Relaxed structures from a DFT study of interstitial Pt in AlSb (F-43m)

They can include metastable forms and reference structures, such as a clean host or a free molecule. Learned potentials proposed many of the starting structures, and made any amorphous part.

A periodic cell (Al27PtSb27, charge +4), relaxed in r2SCAN+rVV10:
55
Lattice="9.2372 0 -9.2372 0 9.2372 -9.2372 9.2372 9.2372 0" pbc="T T T"
Al 9.226 9.314 -18.373
Sb 13.854 13.829 -16.973
Sb 10.822 10.791 -16.908
Sb 16.932 16.884 -16.935
Al 6.26 9.315 -15.396
Al 9.223 12.288 -15.398
Al 15.356 12.319 -15.401
Sb 13.789 16.858 -14.07
Sb 10.775 7.663 -13.857
Sb 13.856 10.721 -13.89
Sb 10.756 13.824 -13.86
Sb 16.878 13.852 -13.862
Sb 7.724 10.783 -13.788
Al 12.228 12.192 -12.401
Al 9.241 3.082 -12.306
Al 9.251 9.192 -12.32
Al 15.358 9.217 -12.31
Al 6.171 6.209 -12.23
Al 3.171 9.266 -12.245
Pt 12.952 16.029 -11.681
Sb 10.56 16.926 -10.905
Sb 10.773 4.609 -10.798
Sb 13.834 7.673 -10.789
Sb 10.749 10.72 -10.758
Sb 16.92 10.752 -10.81
Sb 13.821 13.628 -10.85
Sb 7.667 13.848 -10.769
Sb 7.714 7.709 -10.732
Sb 4.66 10.809 -10.744
Al 12.296 3.092 -9.268
Al 9.24 6.132 -9.264
Al 3.145 6.242 -9.255
Al 15.369 6.168 -9.257
Al 12.319 9.208 -9.252
Al 9.24 12.33 -9.273
Al 6.187 9.276 -9.222
Al 6.243 3.052 -9.128
Sb 10.798 13.868 -7.773
Sb 7.724 4.637 -7.661
Sb 4.648 7.725 -7.701
Sb 10.731 7.699 -7.737
Sb 13.822 10.74 -7.693
Sb 7.721 10.813 -7.68
Al 12.201 6.065 -6.279
Al 3.088 3.092 -6.16
Al 6.115 6.145 -6.173
Al 0.016 6.153 -6.153
Al 3.061 9.196 -6.158
Al 9.222 9.228 -6.168
Sb 7.627 7.713 -4.67
Sb 4.6 4.612 -4.625
Sb 10.779 10.721 -4.625
Al 9.102 6.093 -3.203
Al 6.142 3.109 -3.095
Al 3.073 6.148 -3.088

A periodic cell (Al27PtSb27, charge +2), relaxed in r2SCAN+rVV10:
55
Lattice="9.2372 0 -9.2372 0 9.2372 -9.2372 9.2372 9.2372 0" pbc="T T T"
Sb 10.801 10.705 -16.98
Sb 16.974 16.845 -16.978
Sb 13.849 13.829 -16.95
Al 12.304 9.212 -15.379
Al 15.377 12.314 -15.399
Al 12.379 15.403 -15.397
Sb 7.694 10.742 -13.855
Sb 13.829 10.755 -13.869
Sb 10.592 13.817 -13.869
Sb 16.93 13.811 -13.856
Sb 13.859 17.089 -13.879
Sb 10.761 7.668 -13.845
Pt 13.016 14.638 -13.027
Al 15.366 15.384 -12.4
Al 9.215 9.205 -12.312
Al 15.35 9.23 -12.335
Al 12.299 12.291 -12.342
Sb 10.765 4.6 -10.776
Sb 7.634 7.641 -10.783
Sb 13.833 7.679 -10.781
Sb 16.963 10.706 -10.828
Sb 4.624 10.795 -10.78
Sb 10.738 10.761 -10.768
Sb 7.685 13.848 -10.804
Sb 10.799 16.903 -10.818
Sb 13.819 13.78 -10.613
Al 9.231 6.156 -9.252
Al 6.152 9.251 -9.253
Al 9.256 18.425 -9.278
Al 6.258 2.99 -9.243
Al 3.068 6.207 -9.194
Al 12.298 9.222 -9.244
Al 9.226 12.351 -9.248
Sb 7.694 4.6 -7.702
Sb 4.632 7.711 -7.683
Sb 10.763 7.655 -7.671
Sb 13.851 10.742 -7.715
Sb 7.689 10.781 -7.718
Sb 10.785 13.832 -7.694
Al 9.222 2.978 -6.261
Al 15.503 9.238 -6.277
Al 3.103 3.078 -6.166
Al 6.15 6.148 -6.167
Al 9.232 9.258 -6.182
Al 9.249 15.361 -6.14
Sb 7.656 7.728 -4.659
Sb 4.613 4.617 -4.625
Sb 10.765 10.789 -4.647
Al 3.053 0.072 -3.07
Al 0.011 3.077 -3.088
Al 6.153 3.084 -3.107
Al 3.067 6.144 -3.076
Al 9.17 6.226 -3.098
Al 3.074 3.082 -0.012
Al 6.134 6.141 -0.029

A periodic cell (Al27PtSb27, charge +2, net moment 2 μB), relaxed in r2SCAN+rVV10:
55
Lattice="9.2372 0 -9.2372 0 9.2372 -9.2372 9.2372 9.2372 0" pbc="T T T"
Sb 10.822 10.724 -16.978
Sb 16.981 16.871 -16.982
Sb 13.855 13.845 -16.943
Al 12.317 9.225 -15.371
Al 15.388 12.332 -15.386
Al 12.381 15.409 -15.386
Sb 7.719 10.771 -13.859
Sb 13.866 10.759 -13.869
Sb 16.942 13.848 -13.858
Sb 13.865 17.116 -13.872
Sb 10.774 7.689 -13.841
Sb 10.608 13.827 -13.849
Pt 13.04 14.656 -13.038
Al 15.383 15.4 -12.373
Al 12.31 6.158 -12.309
Al 9.228 9.229 -12.307
Al 15.371 9.227 -12.318
Al 12.348 12.304 -12.329
Sb 10.771 4.619 -10.77
Sb 7.664 7.681 -10.775
Sb 13.845 7.687 -10.775
Sb 16.981 10.725 -10.829
Sb 4.638 10.796 -10.771
Sb 10.772 10.786 -10.774
Sb 7.678 13.837 -10.77
Sb 10.805 16.906 -10.802
Sb 13.848 13.822 -10.601
Al 9.266 18.438 -9.268
Al 6.275 2.999 -9.235
Al 12.319 3.096 -9.249
Al 3.052 6.197 -9.166
Al 9.239 6.179 -9.242
Al 12.312 9.232 -9.228
Al 6.152 9.254 -9.228
Al 9.233 12.334 -9.224
Sb 7.708 4.626 -7.702
Sb 4.638 7.706 -7.674
Sb 10.773 7.682 -7.669
Sb 7.699 10.78 -7.696
Sb 13.866 10.77 -7.719
Sb 10.778 13.84 -7.674
Al 6.27 0.008 -6.261
Al 9.235 2.999 -6.266
Al 3.104 3.082 -6.158
Al 6.152 6.149 -6.15
Al 0.016 6.147 -6.136
Al 9.23 9.254 -6.147
Sb 4.616 4.616 -4.613
Sb 7.679 7.703 -4.636
Sb 10.777 10.794 -4.638
Al 0.015 3.098 -3.085
Al 6.159 3.083 -3.098
Al 3.048 0.071 -3.042
Al 9.17 6.196 -3.042
Al 6.136 6.146 -0.012

A periodic cell (Al27PtSb27), relaxed in r2SCAN+rVV10:
55
Lattice="9.2372 0 -9.2372 0 9.2372 -9.2372 9.2372 9.2372 0" pbc="T T T"
Sb 10.814 10.727 -16.979
Sb 16.987 16.877 -16.987
Sb 13.836 13.869 -16.932
Al 15.487 18.453 -15.485
Al 12.331 9.233 -15.37
Al 15.369 12.349 -15.365
Al 12.308 15.392 -15.375
Sb 7.701 10.754 -13.866
Sb 10.611 13.845 -13.906
Sb 13.88 17.081 -13.881
Sb 10.775 7.706 -13.843
Sb 13.841 10.79 -13.837
Sb 16.937 13.871 -13.838
Pt 13.088 14.618 -13.082
Al 12.311 6.157 -12.311
Al 9.242 9.243 -12.296
Al 15.372 9.231 -12.329
Al 12.32 12.352 -12.311
Al 15.38 15.394 -12.312
Sb 10.768 4.629 -10.768
Sb 7.678 7.707 -10.776
Sb 13.845 7.704 -10.773
Sb 16.982 10.726 -10.815
Sb 4.63 10.796 -10.772
Sb 10.775 10.815 -10.774
Sb 7.68 13.847 -10.771
Sb 10.826 16.882 -10.824
Sb 13.915 13.85 -10.607
Al 9.29 18.415 -9.288
Al 6.249 2.978 -9.226
Al 3.08 6.166 -9.181
Al 9.231 6.176 -9.234
Al 12.297 9.241 -9.242
Al 6.161 9.25 -9.225
Al 9.225 12.323 -9.22
Sb 7.705 4.611 -7.704
Sb 4.632 7.712 -7.675
Sb 10.774 7.704 -7.68
Sb 7.677 10.802 -7.676
Sb 13.868 10.752 -7.703
Sb 10.777 13.846 -7.676
Al 9.226 2.98 -6.245
Al 3.103 3.07 -6.161
Al 6.161 6.144 -6.157
Al 9.228 9.251 -6.16
Al 0.016 6.142 -6.133
Sb 4.618 4.621 -4.615
Sb 7.68 7.713 -4.629
Sb 10.774 10.796 -4.629
Al 3.074 0.046 -3.073
Al 0.01 3.092 -3.088
Al 6.164 3.072 -3.096
Al 9.185 6.167 -3.076
Al 3.088 3.092 -0.008
Al 6.132 6.139 -0.011

A periodic cell (Al27PtSb27, charge -2), relaxed in r2SCAN+rVV10:
55
Lattice="9.2372 0 -9.2372 0 9.2372 -9.2372 9.2372 9.2372 0" pbc="T T T"
Sb 13.869 13.888 -17.073
Sb 10.817 10.768 -16.952
Sb 16.973 16.921 -16.971
Al 9.251 12.29 -15.426
Al 12.404 15.317 -15.379
Al 14.746 12.958 -14.752
Sb 10.783 7.694 -13.87
Sb 7.724 10.762 -13.872
Sb 17.08 13.858 -13.881
Sb 13.883 17.066 -13.879
Sb 13.802 10.666 -13.794
Sb 10.622 13.872 -13.836
Pt 13.316 14.291 -13.321
Al 15.385 15.296 -12.416
Al 9.231 9.207 -12.293
Al 6.173 12.3 -12.323
Al 12.313 12.288 -12.306
Sb 10.79 4.611 -10.785
Sb 7.643 7.657 -10.816
Sb 13.865 7.7 -10.788
Sb 4.655 10.749 -10.77
Sb 16.959 10.765 -10.812
Sb 7.721 13.831 -10.775
Sb 10.814 16.918 -10.807
Sb 10.736 10.772 -10.739
Sb 13.844 13.867 -10.618
Al 9.251 6.191 -9.255
Al 3.114 12.303 -9.276
Al 9.278 18.463 -9.272
Al 6.194 3.051 -9.246
Al 3.079 6.174 -9.178
Al 12.291 9.212 -9.231
Al 6.279 9.286 -9.187
Al 9.162 12.223 -9.159
Sb 7.722 4.61 -7.719
Sb 4.657 7.721 -7.71
Sb 13.876 10.759 -7.724
Sb 10.781 13.828 -7.722
Sb 10.804 7.668 -7.65
Sb 7.537 10.932 -7.529
Al 9.189 9.289 -6.27
Al 6.205 0.008 -6.202
Al 0.056 6.144 -6.194
Al 6.173 6.152 -6.171
Al 3.102 9.205 -6.166
Al 12.329 12.298 -6.173
Sb 7.714 7.718 -4.653
Sb 10.782 10.745 -4.651
Sb 4.634 4.604 -4.633
Al 3.106 0.032 -3.097
Al 0.051 3.058 -3.11
Al 3.092 6.149 -3.093
Al 9.181 6.179 -3.069
Al 6.173 9.203 -3.099
Al 6.19 6.154 -0.059

A periodic cell (Al27PtSb27, charge -1, net moment 1 μB), relaxed in r2SCAN+rVV10:
55
Lattice="9.2372 0 -9.2372 0 9.2372 -9.2372 9.2372 9.2372 0" pbc="T T T"
Sb 13.814 13.912 -17.063
Sb 10.813 10.739 -16.969
Sb 16.981 16.894 -16.978
Al 9.244 12.253 -15.454
Al 15.46 18.458 -15.457
Al 12.335 15.38 -15.424
Al 14.9 12.818 -14.898
Sb 7.713 10.758 -13.874
Sb 10.676 13.835 -13.89
Sb 13.893 17.022 -13.89
Sb 10.781 7.703 -13.847
Sb 13.784 10.681 -13.777
Sb 17.073 13.9 -13.817
Pt 13.382 14.289 -13.387
Al 9.232 9.229 -12.288
Al 6.17 12.303 -12.33
Al 12.293 12.289 -12.289
Al 15.424 15.364 -12.344
Sb 10.775 4.627 -10.773
Sb 7.659 7.722 -10.756
Sb 13.846 7.705 -10.779
Sb 16.976 10.737 -10.81
Sb 4.643 10.758 -10.784
Sb 7.719 13.84 -10.793
Sb 10.824 16.892 -10.82
Sb 10.711 10.796 -10.715
Sb 13.894 13.832 -10.674
Al 9.286 18.428 -9.28
Al 3.106 6.153 -9.221
Al 9.236 6.189 -9.24
Al 12.285 9.234 -9.232
Al 6.23 9.323 -9.15
Al 15.458 12.251 -9.241
Al 9.139 12.273 -9.138
Sb 7.715 4.604 -7.712
Sb 4.649 7.701 -7.705
Sb 10.743 7.731 -7.664
Sb 13.877 10.753 -7.713
Sb 10.799 13.838 -7.72
Sb 7.494 10.989 -7.491
Al 0.067 6.149 -6.179
Al 6.168 6.143 -6.164
Al 3.094 9.198 -6.164
Al 9.148 9.326 -6.222
Al 12.334 12.3 -6.17
Sb 4.626 4.607 -4.626
Sb 7.709 7.699 -4.642
Sb 10.791 10.753 -4.641
Al 3.103 0.007 -3.097
Al 0.056 3.053 -3.086
Al 3.086 6.148 -3.084
Al 9.224 6.153 -3.098
Al 6.169 9.196 -3.088
Al 6.178 6.154 -0.062
Al 3.089 3.058 -0.046

A periodic cell (Al27PtSb27, charge +1, net moment 1 μB), relaxed in r2SCAN+rVV10:
55
Lattice="9.2372 0 -9.2372 0 9.2372 -9.2372 9.2372 9.2372 0" pbc="T T T"
Sb 10.802 10.712 -16.984
Sb 16.973 16.857 -16.987
Sb 13.837 13.842 -16.944
Al 15.371 12.321 -15.391
Al 12.351 15.394 -15.385
Sb 7.697 10.747 -13.866
Sb 13.83 10.766 -13.861
Sb 10.595 13.824 -13.885
Sb 16.929 13.833 -13.853
Sb 13.87 17.085 -13.883
Sb 10.763 7.677 -13.849
Pt 13.032 14.636 -13.042
Al 15.365 15.379 -12.368
Al 9.219 9.209 -12.311
Al 15.352 9.223 -12.335
Al 12.299 12.31 -12.337
Sb 10.761 4.606 -10.777
Sb 7.648 7.662 -10.784
Sb 13.831 7.682 -10.784
Sb 16.969 10.709 -10.828
Sb 4.625 10.794 -10.782
Sb 10.748 10.773 -10.777
Sb 7.678 13.848 -10.793
Sb 10.81 16.895 -10.825
Sb 13.848 13.798 -10.615
Al 9.266 18.414 -9.285
Al 3.067 6.184 -9.191
Al 9.229 6.158 -9.248
Al 6.152 9.245 -9.246
Al 12.292 9.219 -9.246
Al 15.491 12.216 -9.242
Al 9.222 12.332 -9.244
Sb 7.692 4.604 -7.709
Sb 4.627 7.711 -7.685
Sb 10.765 7.671 -7.675
Sb 13.854 10.745 -7.72
Sb 7.681 10.787 -7.706
Sb 10.774 13.837 -7.692
Al 9.22 2.978 -6.262
Al 15.491 9.228 -6.27
Al 6.149 6.144 -6.167
Al 9.226 9.25 -6.177
Al 12.336 12.309 -6.173
Al 3.072 9.213 -6.141
Al 9.244 15.362 -6.142
Sb 7.662 7.721 -4.651
Sb 4.612 4.614 -4.627
Sb 10.768 10.79 -4.648
Al 3.06 0.059 -3.077
Al 6.156 3.075 -3.107
Al 3.064 6.138 -3.08
Al 9.171 6.198 -3.089
Al 9.244 12.312 -3.094
Al 3.075 3.078 -0.015
Al 6.125 6.133 -0.024

A periodic cell (Al27PtSb27, charge +3, net moment 1 μB), relaxed in r2SCAN+rVV10:
55
Lattice="9.2372 0 -9.2372 0 9.2372 -9.2372 9.2372 9.2372 0" pbc="T T T"
Sb 13.856 13.83 -16.977
Sb 10.823 10.794 -16.901
Sb 16.931 16.897 -16.935
Al 9.238 12.31 -15.389
Al 15.364 12.317 -15.409
Sb 13.822 16.881 -14.061
Sb 10.774 7.661 -13.859
Sb 13.861 10.73 -13.888
Sb 10.771 13.849 -13.858
Sb 16.889 13.832 -13.851
Sb 7.729 10.789 -13.802
Al 12.242 12.215 -12.395
Al 6.162 6.225 -12.284
Al 3.137 9.231 -12.26
Al 9.25 9.198 -12.322
Al 15.369 9.217 -12.318
Pt 12.974 16.036 -11.656
Sb 10.769 4.602 -10.796
Sb 7.707 7.704 -10.753
Sb 13.836 7.676 -10.796
Sb 10.75 10.733 -10.769
Sb 4.636 10.779 -10.761
Sb 16.92 10.757 -10.805
Sb 13.822 13.647 -10.824
Sb 7.658 13.839 -10.778
Sb 10.569 16.902 -10.827
Al 9.236 6.141 -9.268
Al 15.373 6.168 -9.259
Al 12.315 9.214 -9.262
Al 9.226 12.323 -9.272
Al 6.236 3.066 -9.15
Al 3.099 6.239 -9.243
Al 6.171 9.257 -9.23
Al 9.219 0.098 -9.145
Sb 7.726 4.638 -7.668
Sb 4.638 7.709 -7.698
Sb 10.738 7.701 -7.742
Sb 7.707 10.796 -7.692
Sb 13.826 10.753 -7.709
Sb 10.785 13.839 -7.749
Al 12.231 6.092 -6.273
Al 6.244 0.098 -6.171
Al 6.123 6.144 -6.167
Al 0.003 6.151 -6.154
Al 3.07 9.198 -6.153
Al 9.223 9.23 -6.174
Al 12.313 12.312 -6.155
Sb 7.646 7.704 -4.664
Sb 4.601 4.603 -4.629
Sb 10.787 10.704 -4.614
Al 9.121 6.103 -3.17
Al 6.132 3.089 -3.09
Al 3.072 6.14 -3.088
Al 9.244 12.307 -3.079
Al 3.066 3.084 -0.03

A periodic cell (Al27PtSb27, charge +2), relaxed in r2SCAN+rVV10:
55
Lattice="9.2372 0 -9.2372 0 9.2372 -9.2372 9.2372 9.2372 0" pbc="T T T"
Sb 10.783 10.775 -16.9
Sb 13.866 13.67 -16.897
Sb 17.116 16.896 -16.937
Pt 14.684 16.03 -16.079
Al 12.32 9.225 -15.377
Al 9.215 12.292 -15.363
Sb 7.665 10.684 -13.867
Sb 10.802 7.701 -13.805
Sb 13.838 10.739 -13.811
Sb 10.796 13.808 -13.842
Sb 16.906 13.883 -13.848
Sb 13.836 16.922 -13.645
Al 9.234 9.232 -12.286
Al 6.159 12.286 -12.321
Al 12.328 12.308 -12.271
Al 18.436 12.34 -12.323
Al 9.229 15.379 -12.295
Al 6.19 6.128 -12.2
Sb 10.726 4.649 -10.794
Sb 13.841 7.692 -10.76
Sb 16.876 10.8 -10.802
Sb 10.759 16.916 -10.763
Sb 7.713 7.705 -10.713
Sb 4.622 10.775 -10.744
Sb 10.769 10.764 -10.749
Sb 7.676 13.802 -10.736
Sb 13.84 13.836 -10.718
Al 9.24 0.122 -9.292
Al 12.226 3.088 -9.299
Al 6.152 3.084 -9.194
Al 3.082 6.176 -9.205
Al 9.225 6.154 -9.183
Al 15.42 6.231 -9.23
Al 6.14 9.228 -9.198
Al 12.314 9.232 -9.208
Al 9.247 12.311 -9.195
Sb 7.697 4.596 -7.66
Sb 4.623 7.682 -7.661
Sb 10.765 7.694 -7.677
Sb 7.708 10.744 -7.684
Sb 13.85 10.76 -7.68
Sb 10.804 13.837 -7.683
Al 15.341 9.184 -6.189
Al 3.092 3.079 -6.14
Al 0.079 6.122 -6.09
Al 6.153 6.135 -6.133
Al 12.299 6.243 -6.096
Al 9.208 9.2 -6.137
Al 6.204 12.239 -6.076
Sb 10.717 10.802 -4.651
Sb 4.621 4.595 -4.593
Sb 7.69 7.658 -4.592
Al 3.096 6.15 -3.063
Al 6.146 9.2 -3.073
Al 2.98 0.129 -3.038

A periodic cell (Al27PtSb27, charge +2, net moment 2 μB), relaxed in r2SCAN+rVV10:
55
Lattice="9.2372 0 -9.2372 0 9.2372 -9.2372 9.2372 9.2372 0" pbc="T T T"
Sb 10.763 10.757 -16.905
Sb 13.846 13.647 -16.906
Sb 17.106 16.935 -16.875
Pt 14.699 16.068 -16.057
Al 9.234 12.313 -15.371
Sb 16.908 13.867 -13.852
Sb 10.808 7.708 -13.803
Sb 7.698 10.737 -13.826
Sb 13.843 10.733 -13.813
Sb 10.817 13.846 -13.83
Sb 13.887 16.938 -13.651
Al 9.246 9.228 -12.275
Al 6.156 12.311 -12.292
Al 12.335 12.303 -12.28
Al 18.439 12.321 -12.322
Al 9.224 15.376 -12.296
Al 6.215 6.119 -12.203
Sb 10.723 4.642 -10.799
Sb 13.832 7.685 -10.755
Sb 4.619 10.755 -10.763
Sb 16.866 10.805 -10.801
Sb 10.757 16.915 -10.766
Sb 7.717 7.708 -10.714
Sb 10.774 10.78 -10.748
Sb 7.69 13.843 -10.705
Sb 13.837 13.851 -10.732
Al 18.464 9.323 -9.321
Al 6.145 3.092 -9.197
Al 9.221 6.141 -9.191
Al 3.077 6.174 -9.206
Al 15.352 6.183 -9.201
Al 6.138 9.223 -9.2
Al 12.311 9.227 -9.208
Al 9.242 12.305 -9.185
Sb 7.692 4.603 -7.66
Sb 4.62 7.683 -7.666
Sb 10.764 7.685 -7.69
Sb 7.707 10.736 -7.681
Sb 13.834 10.784 -7.691
Sb 10.792 13.85 -7.681
Al 12.32 6.185 -6.171
Al 15.354 9.247 -6.176
Al 3.089 3.089 -6.138
Al 0.081 6.12 -6.068
Al 6.15 6.139 -6.134
Al 3.085 9.222 -6.145
Al 9.217 9.189 -6.138
Al 6.198 12.227 -6.084
Sb 10.722 10.802 -4.659
Sb 4.625 4.601 -4.593
Sb 7.689 7.663 -4.595
Al 3.094 6.14 -3.063
Al 6.147 9.188 -3.062
Al 12.203 9.323 -3.059
Al 2.97 3.049 -0.085

A periodic cell (Al27PtSb27, charge +1, net moment 1 μB), relaxed in r2SCAN+rVV10:
55
Lattice="9.2372 0 -9.2372 0 9.2372 -9.2372 9.2372 9.2372 0" pbc="T T T"
Al 9.248 9.255 -18.444
Sb 10.781 10.798 -16.911
Sb 13.857 13.874 -16.906
Sb 16.924 16.959 -16.916
Al 9.226 6.24 -15.357
Al 6.147 9.24 -15.379
Al 12.296 9.25 -15.388
Al 15.381 12.33 -15.37
Al 12.316 15.413 -15.375
Sb 7.648 10.85 -13.879
Sb 13.847 10.759 -13.838
Sb 10.787 13.876 -13.83
Sb 16.955 13.857 -13.845
Sb 13.86 16.94 -13.834
Sb 10.755 7.724 -13.661
Al 9.248 3.099 -12.285
Al 6.162 6.178 -12.297
Al 3.078 9.238 -12.309
Al 15.404 9.263 -12.283
Al 9.16 9.383 -12.295
Al 12.326 12.338 -12.301
Al 9.257 15.426 -12.301
Al 12.338 6.162 -12.219
Sb 7.682 7.743 -10.773
Sb 4.57 10.846 -10.802
Sb 10.78 10.814 -10.75
Sb 7.663 13.916 -10.788
Sb 10.781 16.96 -10.763
Sb 10.758 4.638 -10.728
Sb 13.868 7.737 -10.732
Sb 16.946 10.799 -10.744
Sb 13.853 13.865 -10.73
Al 6.157 9.378 -9.298
Al 9.158 12.344 -9.291
Al 6.172 3.101 -9.201
Al 12.302 3.118 -9.198
Al 3.101 6.243 -9.219
Al 9.229 6.212 -9.22
Al 15.384 6.187 -9.198
Al 12.308 9.261 -9.208
Sb 7.726 4.64 -7.687
Sb 4.792 7.731 -7.688
Sb 10.779 7.719 -7.675
Sb 7.698 10.807 -7.673
Sb 13.87 10.783 -7.682
Sb 10.778 13.708 -7.668
Pt 2.339 6.896 -6.875
Al 3.124 3.039 -6.09
Al 9.257 3.116 -6.146
Al 6.231 6.164 -6.107
Al 9.246 9.259 -6.145
Sb 4.594 4.687 -4.618
Sb 7.721 7.737 -4.581
Sb 10.772 10.781 -4.582
Al 6.121 3.149 -3.089

A periodic cell (Al27PtSb27, charge -2), relaxed in r2SCAN+rVV10 with forces of up to 0.13 eV/Å left:
55
Lattice="9.2372 0 -9.2372 0 9.2372 -9.2372 9.2372 9.2372 0" pbc="T T T"
Al 9.253 9.241 -18.409
Sb 10.942 10.875 -17.124
Sb 16.857 16.799 -17.099
Sb 13.802 13.907 -16.761
Al 9.349 12.258 -15.521
Al 15.427 18.38 -15.498
Al 9.232 6.214 -15.418
Al 12.236 9.25 -15.436
Al 15.359 12.333 -15.351
Sb 7.846 10.641 -14.029
Sb 13.826 10.755 -13.866
Sb 10.739 13.844 -13.854
Sb 16.939 13.875 -13.865
Sb 13.859 16.967 -13.856
Sb 10.903 7.581 -13.814
Al 6.32 12.15 -12.498
Al 9.316 9.153 -12.365
Al 9.199 3.107 -12.28
Al 6.159 6.169 -12.32
Al 3.082 9.24 -12.308
Al 15.353 9.27 -12.281
Al 12.301 12.307 -12.323
Sb 4.698 10.723 -10.861
Sb 7.689 7.735 -10.785
Sb 10.741 10.776 -10.784
Sb 16.935 10.766 -10.76
Sb 7.792 13.8 -10.846
Sb 13.855 13.848 -10.79
Sb 10.77 16.947 -10.779
Sb 10.608 4.694 -10.731
Sb 13.789 7.846 -10.731
Al 6.154 3.076 -9.231
Al 9.148 6.203 -9.19
Al 6.146 9.243 -9.243
Al 12.26 9.301 -9.196
Al 9.229 12.309 -9.234
Al 12.317 15.395 -9.246
Sb 7.688 4.612 -7.672
Sb 4.611 7.713 -7.701
Sb 10.73 7.73 -7.655
Sb 7.66 10.805 -7.684
Sb 13.85 10.776 -7.677
Sb 10.768 13.855 -7.704
Al 6.167 6.179 -6.178
Al 12.302 12.313 -6.162
Al 12.261 6.195 -6.077
Al 9.2 9.275 -6.114
Sb 4.675 4.58 -4.739
Sb 7.665 7.716 -4.585
Sb 10.766 10.812 -4.58
Al 9.245 6.164 -3.086
Al 3.225 5.988 -2.893
Pt 4.984 4.509 -1.947
Al 3.404 3.443 -0.332
Al 5.922 5.958 -0.175

A periodic cell (Al27PtSb27, charge -2), relaxed in r2SCAN+rVV10 with forces of up to 0.15 eV/Å left:
55
Lattice="9.2372 0 -9.2372 0 9.2372 -9.2372 9.2372 9.2372 0" pbc="T T T"
Sb 16.907 17.125 -16.975
Sb 10.788 10.796 -16.932
Sb 13.734 13.895 -16.895
Al 12.203 9.152 -15.352
Al 15.375 12.333 -15.347
Sb 10.524 7.496 -14.093
Sb 13.776 10.732 -13.868
Sb 10.803 13.892 -13.853
Sb 7.721 10.813 -13.831
Sb 13.892 16.994 -13.826
Sb 16.866 13.841 -13.729
Al 12.222 6.258 -12.409
Al 9.304 9.179 -12.4
Al 9.231 3.117 -12.282
Al 6.167 6.196 -12.256
Al 15.335 9.232 -12.304
Al 3.127 9.312 -12.287
Al 12.29 12.282 -12.301
Sb 7.763 13.936 -10.873
Sb 10.788 4.662 -10.783
Sb 13.85 7.637 -10.769
Sb 7.72 7.753 -10.767
Sb 10.718 10.779 -10.778
Sb 16.919 10.787 -10.804
Sb 13.854 13.862 -10.793
Sb 10.822 16.992 -10.767
Sb 4.671 10.857 -10.741
Al 9.25 0.074 -9.255
Al 12.323 9.25 -9.292
Al 6.162 3.093 -9.241
Al 12.297 3.119 -9.223
Al 3.151 6.194 -9.249
Al 9.25 6.193 -9.228
Al 6.182 9.264 -9.211
Al 9.201 12.403 -9.151
Al 6.241 15.38 -9.159
Pt 7.288 13.472 -7.976
Sb 10.924 13.867 -7.755
Sb 7.703 4.642 -7.698
Sb 4.626 7.746 -7.684
Sb 10.799 7.741 -7.687
Sb 13.843 10.796 -7.708
Sb 7.722 10.687 -7.634
Al 8.771 14.967 -6.628
Al 3.129 3.127 -6.158
Al 9.253 3.107 -6.152
Al 6.173 6.195 -6.152
Al 6.17 0.088 -6.148
Al 12.318 6.23 -6.115
Al 9.294 9.251 -6.105
Sb 4.627 4.672 -4.598
Sb 7.71 7.744 -4.602
Sb 10.809 10.846 -4.595
Al 6.204 3.151 -3.08
Al 9.296 6.227 -3.108

A periodic cell (Al27PtSb27, charge -1, net moment 1 μB), relaxed in r2SCAN+rVV10 with forces of up to 0.16 eV/Å left:
55
Lattice="9.2372 0 -9.2372 0 9.2372 -9.2372 9.2372 9.2372 0" pbc="T T T"
Sb 10.862 10.737 -16.979
Sb 13.85 13.875 -16.913
Sb 16.941 16.867 -16.881
Al 12.333 9.245 -15.375
Al 15.389 12.328 -15.375
Al 12.214 15.315 -15.361
Al 9.258 6.164 -15.328
Sb 10.551 13.663 -14.064
Sb 13.782 16.903 -13.879
Sb 10.775 7.743 -13.813
Sb 13.84 10.798 -13.834
Sb 16.925 13.872 -13.824
Sb 7.616 10.752 -13.739
Al 12.211 12.368 -12.392
Al 9.24 15.306 -12.401
Al 9.27 3.128 -12.307
Al 12.314 6.197 -12.275
Al 9.215 9.257 -12.263
Al 15.386 9.255 -12.311
Al 6.132 12.339 -12.252
Al 15.332 15.396 -12.312
Al 12.285 18.439 -12.306
Sb 16.95 10.81 -10.855
Sb 7.657 7.7 -10.78
Sb 4.589 10.767 -10.775
Sb 10.764 10.807 -10.758
Sb 13.809 13.815 -10.797
Sb 7.686 13.884 -10.751
Sb 10.722 16.879 -10.818
Sb 10.786 4.652 -10.734
Sb 13.859 7.74 -10.737
Al 12.294 15.384 -9.262
Al 6.176 3.09 -9.212
Al 9.231 6.221 -9.233
Al 15.387 6.176 -9.211
Al 0.009 9.233 -9.229
Al 6.135 9.24 -9.225
Al 12.298 9.272 -9.211
Al 3.109 12.327 -9.224
Al 9.22 12.334 -9.21
Pt 7.36 1.164 -8.064
Sb 7.638 4.753 -7.735
Sb 4.582 7.695 -7.702
Sb 10.776 7.719 -7.678
Sb 7.678 10.781 -7.684
Sb 13.766 10.834 -7.659
Sb 10.763 13.881 -7.67
Al 8.864 2.74 -6.504
Al 6.137 0.023 -6.133
Al 3.053 3.133 -6.098
Al 6.131 6.208 -6.14
Al 9.225 9.249 -6.141
Sb 4.618 4.66 -4.574
Sb 7.685 7.71 -4.599
Sb 10.77 10.791 -4.597
